{"compound": "ZrAgInAl", "space_group": "Pmmm", "system": "on the lattice of ZrZnInAl", "method": "HSE12s", "calculated energy band gap [eV]": 0.0}
{"compound": "MgHgSe2", "space_group": "I-42d", "system": "ε = +2% along [001], all other strain components zero", "method": "DFT (LDA)", "calculated lowest direct band-gap energy E_dir [eV]": 0.583}
{"compound": "Ag4CuAu3Bi4", "space_group": "I-42m", "system": "in the Ag4CuAu3Sb4 lattice", "method": "MACE-MPA-0 (machine-learned potential)", "lowest zone-center optical phonon frequency (negative if imaginary) [cm⁻¹]": 13.64}
{"compound": "NbTaAl10", "space_group": "P312", "method": "DFT-PBEsol", "resistivity ρ at 300 K [μΩ·cm]": 60}
{"compound": "SrGa2Se4", "space_group": "I422", "method": "DFT-PBEsol", "elastic-constant Debye temperature TD [K]": 228.8}
{"compound": "CoNiAl2", "space_group": "Cm", "method": "DFT-PBEsol", "resistivity ρ at 300 K [μΩ·cm]": 15}
{"compound": "La3Y2Ta2O12", "space_group": "Cm", "method": "HISS+SOC", "remark": "doubtful: a missing or small moment may come from starting with too little spin, or none", "D(E) averaged from about 0.4 eV below to about 0.4 eV above EF [states/eV per atom]": 0.087}
{"compound": "BeCuAgGeS4", "space_group": "I-4", "method": "DFT (LDA)", "me* [m_0]": 0.15}
{"compound": "In4As3Sb", "space_group": "P-4m2", "method": "DFT-HSE06", "calculated lowest direct band-gap energy E_dir [eV]": 0.224}
{"compound": "KGaO2", "space_group": "I-42d", "method": "DFT-r2SCAN", "harmonic average of the effective mass of holes over crystal directions [m_0]": 2.118}
{"compound": "Sn3S5Se", "space_group": "P3m1", "system": "in the V3S5Se lattice", "method": "r²SCAN+D3(BJ)", "D(E) averaged from about 0.2 eV below to about 0.2 eV above EF [states/eV per atom]": 0.274}
{"compound": "KYS2", "space_group": "R-3m", "system": "+2% biaxial strain in the (11-20) plane, other dimensions held", "method": "WC", "lowest zone-center optical phonon frequency (negative if imaginary) [cm⁻¹]": 94.16}
{"compound": "K2CaCl4", "space_group": "C2/m", "system": "-1% equibiaxial strain in (010)", "method": "DFT-PBEsol", "calculated energy band gap [eV]": 5.1}
{"compound": "Ir4Bi4SeS3", "space_group": "R3", "method": "PET-MAD-S 1.6 (machine-learned potential)", "transverse sound velocity vt of the polycrystalline aggregate [km s⁻¹]": 2.562, "elastic-constant Debye temperature TD [K]": 310.9}
{"compound": "Ta2O5", "space_group": "Pmmn", "system": "under uniaxial strain of -1.5% in the [010] direction", "method": "MN15", "calculated lowest direct band-gap energy E_dir [eV]": 6.263, "measured": "unstrained Ta2O5 (Amm2): band gap 4.0 eV (powder, diffuse reflectance)"}
{"compound": "V4W", "space_group": "I4/m", "method": "r²SCAN+SOC", "D(E) averaged from about 0.2 eV below to about 0.2 eV above EF [states/eV per atom]": 1.342}